compound & symmetry & system & expt. & theory & remark & result \\
\hline
WSi₂ & Immm, orthorhombic & substitutional aluminum on the silicon site, biaxial ε∥ = -0.5% on (100), doping level 1/18 & - & DFT (PBEsol) & doubtful & N(E) within ~0.4 eV of EF 0.162 states/eV per atom \\
L10 HgPd & - & neutral palladium-on-mercury antisite, periodic cell with 32 atoms & - & DFT-LDA & - & N(E) within ~0.4 eV of EF 0.303 states/eV per atom \\
Si2GeSn & P3m1 & In substituting for Si (next to 1 Ge and 3 Sn), 12.5% In & - & r2SCAN meta-GGA & - & N(E) within ~0.4 eV of EF 0.148 states/eV per atom \\
GaIrLi₂ & F4̄3m, cubic & - & - & DFT-LDA & - & N(E) within ~0.4 eV of EF 0.286 states/eV per atom \\
Ag₃GaMg₈Li₄ & Pm3̄m, cubic & - & - & PBE+D3(BJ) & - & N(E) within ~0.4 eV of EF 0.321 states/eV per atom \\
Sn₂Cu₅Ag & Pmm2, orthorhombic & - & - & DFT-LDA & - & N(E) within ~0.4 eV of EF 0.247 states/eV per atom \\
TiHf₄C₂N₃ & Cm, monoclinic & substitutional bismuth on the hafnium site (site 2 of 4), 1/12 substitution & - & DFT (PBEsol) & - & N(E) within ~0.4 eV of EF 0.281 states/eV per atom \\
Al₂CuIr & Cmme, orthorhombic & - & - & r2SCAN meta-GGA & - & N(E) within ~0.4 eV of EF 0.072 states/eV per atom \\
Ga₂CdNa & Fm3̄m, cubic & - & - & DFT (PBE) & - & N(E) within ~0.4 eV of EF 0.433 states/eV per atom; Hill shear modulus 6.35 GPa; Young's modulus (Voigt–Reuss–Hill average) 17.93 GPa; C11 35.92 GPa; C12 33.06 GPa; C44 14.99 GPa \\
PdFeSi₄ & R3̄m, rhombohedral & - & - & DFT (PBEsol) & - & N(E) within ~0.4 eV of EF 0.409 states/eV per atom \\
InSb & Cmcm, orthorhombic & substitutional tin on the indium site (next to 6 Sb), 1/12 substitution & - & rVV10 & - & N(E) within ~0.4 eV of EF 0.421 states/eV per atom \\
hexagonal close-packed Ti & - & - & - & r²SCAN+rVV10 & - & N(E) within ~0.4 eV of EF 1.075 states/eV per atom \\
MoNbS4 & P-6m2 & neutral Mo interstitial, 24-atom cell & - & PBE+D3(BJ) & - & N(E) within ~0.4 eV of EF 0.364 states/eV per atom \\
KLaFeTaO6 & P4mm & - & - & AM05 & not the ground state & N(E) within ~0.4 eV of EF 0.296 states/eV per atom; spin polarisation near the Fermi level -45.62 %; highest spin moment of any atom 2.933 Bohr magnetons \\
Fe2As & P-62m & - & Fe2As (P4/nmm): ordered moment 2.05 μB (for Fe, on the Fe site with the larger moment) & revPBE & - & N(E) within ~0.4 eV of EF 0.994 states/eV per atom; spin polarisation near the Fermi level -63.00 %; highest spin moment of any atom 2.320 Bohr magnetons \\
PdTeSe & P3m1, trigonal & - & - & DFT (PBE) & - & N(E) within ~0.4 eV of EF 0.433 states/eV per atom \\